Simulation summary

When Ga$_{2}$AlAs$_{2}$Sb (space group Cm) is calculated with PBE+D3, the m$_{h}$* (harmonic average over directions) is 0.066 m_e.

We ran revPBE+D3(BJ) on AgCuS (silver copper sulfide) (space group Cmcm) (biaxial ε$_{∥}$ = +2.25%, (100) plane) and found that its computed energy gap is 0.00 eV. As measured, unstrained AgCuS (room-temperature orthorhombic (beta), Cmc21) has a band gap of 1.25 eV (powder, 300 K, diffuse reflectance).

When BaCuF$_{4}$ (barium copper fluoride) (space group Cmc2$_{1}$) is calculated with GGA-PBE, the total magnetic moment per atom is 0.17 μ_B/atom.

When AlB$_{5}$N$_{6}$ (space group R32) (biaxial ε$_{∥}$ = +2%, (0001) plane) is calculated with revPBE+D3(BJ), the computed energy gap is 3.63 eV.

When Al$_{2}$Ga$_{2}$PSb$_{3}$ (space group Amm2) (at 1 GPa) is calculated with PW91, the computed energy gap is 0.16 eV.

We ran GGA-PBE on beta1-NiZn (under uniaxial strain of +1% in the [110] direction) and found that its density of states N(E) averaged over approximately E$_{F}$ ± 0.2 eV is 0.314 states/eV per atom, its E$_{strain}$ is 0.378 meV/atom and its uniaxial stress (+ tensile, − compressive) is 1.003 GPa.

When BaSrF2Cl2 (space group Imma) (+1.5% uniaxial strain along [001], other dimensions held) is calculated with r²SCAN, the m$_{h}$* (harmonic average over directions) is 1.800 m_e, the E$_{strain}$ is 0.645 meV/atom and the uniaxial stress (+ tensile, − compressive) is 0.951 GPa.

We ran HSE06@PBE on a two-dimensional (2D) nanosheet of BiSbSTe$_{2}$ and found that its computed direct gap E$_{g}$,dir is 1.383 eV.

We ran r²SCAN on YFe3 (space group R-3m) (+1.5% uniaxial strain along [0001]) and found that its density of states N(E) averaged over approximately E$_{F}$ ± 0.4 eV is 0.897 states/eV per atom, its electron spin polarization in an energy window around E$_{F}$ is -65.55 %, its highest spin moment of any atom is 2.720 μB, its E$_{strain}$ is 1.969 meV/atom and its uniaxial stress (+ tensile, − compressive) is 2.614 GPa. In the lab, unstrained YFe3 (R-3m) shows an ordered moment of 1.77 μB (polycrystal, for Fe, 2 K, mean over Fe sites).

We ran PET-OMat-S (machine-learned potential) on Ta3NbC4 (space group Pm-3m) and found that its softest optical mode frequency at q = 0 (negative if unstable) is 139.5 cm-1.

We ran PBE0@PBE on SiGe$_{5}$ (space group P2$_{1}$) and found that its computed direct gap E$_{g}$,dir is 1.784 eV.

When Zn$_{2}$Hg$_{2}$Se$_{3}$Te (space group Pm) (at 6 GPa) is calculated with GGA-PBEsol, the distance from tellurium to the furthest atom in its first coordination sphere is 2.726 Å and the change in cell volume is -10.37 %.